Calculated properties

- BaIrO4 (C2/c, monoclinic): vdW-DF-C09 total magnetic moment per atom 0.17 Bohr magnetons per atom
- USbS(100) (P4/nmm, tetragonal), d_slab = 4.0 Å: PBEsol+SOC total magnetic moment per atom 0.84 Bohr magnetons per atom
- cotunnite-type MnF2(001), d_slab = 6.9 Å: HSEsol (remark: not the ground state) total magnetic moment per atom 1.67 Bohr magnetons per atom
- Ti3VS8 (Immm, orthorhombic): HSE total magnetic moment per atom 0.08 Bohr magnetons per atom
- U2CrN3 (Immm, orthorhombic): DFT-LDA total magnetic moment per atom 0.00 Bohr magnetons per atom
- CoNiCu3, film with its surfaces parallel to the (11-20) planes, thickness ≈ 7 Å, Ir substituted for the outermost Co: r²SCAN total magnetic moment per atom 0.39 Bohr magnetons per atom
- Mn5Ir(10-10) (P-62m, hexagonal), d_slab = 3.8 Å: GGA-PBEsol (remark: doubtful) total magnetic moment per atom 1.04 Bohr magnetons per atom
- L10 CoNi(110), d_slab = 6.9 Å: WC total magnetic moment per atom 1.22 Bohr magnetons per atom
- Fe4CoAl, (110) film, about 8 Å thick, with Sn for the outermost Al: HSE total magnetic moment per atom 2.17 Bohr magnetons per atom
- Ni7Al(100) (I4/mmm, tetragonal), d_slab = 7.0 Å: r²SCAN total magnetic moment per atom 0.52 Bohr magnetons per atom
- ScHfCuGa(110) (F-43m, cubic), d_slab = 4.6 Å: vdW-DF total magnetic moment per atom 0.00 Bohr magnetons per atom
- Fe4Pt3Co (P-1, triclinic): r2SCAN+rVV10 total magnetic moment per atom 1.93 Bohr magnetons per atom
- GdFeC2(010) (Amm2, orthorhombic), d_slab = 13.5 Å: r²SCAN total magnetic moment per atom 2.24 Bohr magnetons per atom
- Cr2As(100) (P4/nmm, tetragonal), d_slab = 7.0 Å: DFT-LDA total magnetic moment per atom 0.71 Bohr magnetons per atom
- TiFe2In (P4/mmm): BEEF-vdW total magnetic moment per atom 0.19 Bohr magnetons per atom
- Fe3Al2Si(10-10) (P63/mmc, hexagonal), d_slab = 4.1 Å: r²SCAN total magnetic moment per atom 1.25 Bohr magnetons per atom
- MoBr4 (C2/m): vdW-DF total magnetic moment per atom 0.19 Bohr magnetons per atom
- Fe8Sn (I4/mmm), (001) surface, 7.1 Å film: GGA-PBEsol total magnetic moment per atom 2.20 Bohr magnetons per atom
- ZrCo2Al (Pm-3m, cubic): HSE total magnetic moment per atom 0.55 Bohr magnetons per atom; vs experimental value: ZrCo2Al (Fm-3m): saturation moment per atom 0.1975 μB
- Fe5Ni(010) (C2/m, monoclinic), d_slab = 10.9 Å: GGA-PBEsol (remark: not the ground state) total magnetic moment per atom 1.71 Bohr magnetons per atom
- TlCoCl3(10-10) (P63/mmc, hexagonal), d_slab = 5.9 Å: PBEsol+SOC total magnetic moment per atom 0.60 Bohr magnetons per atom
- CrSeI (P21/m, monoclinic): HSE12s total magnetic moment per atom 1.00 Bohr magnetons per atom
- Fe2RhAu, film with its surfaces parallel to the (100) planes, film thickness ca. 8 Å, Miller indices {110} in the underlying tetragonal lattice, Ag substitution at the outermost Au positions: TM total magnetic moment per atom 1.73 Bohr magnetons per atom
- Ta3Mo2Fe(110) (P4/mmm, tetragonal), d_slab = 8.9 Å: r²SCAN total magnetic moment per atom 0.22 Bohr magnetons per atom